Simulation summary

Q: What does GGA-PBEsol give for monoclinic zinc molybdenum oxide (uniaxial strain ε = +3% along [001])?
A: The theoretical minimum vertical band gap is 2.162 eV.
When unstrained ZnMoO4 (P2/c) is measured, the band gap is 3.17 eV (powder, diffuse reflectance).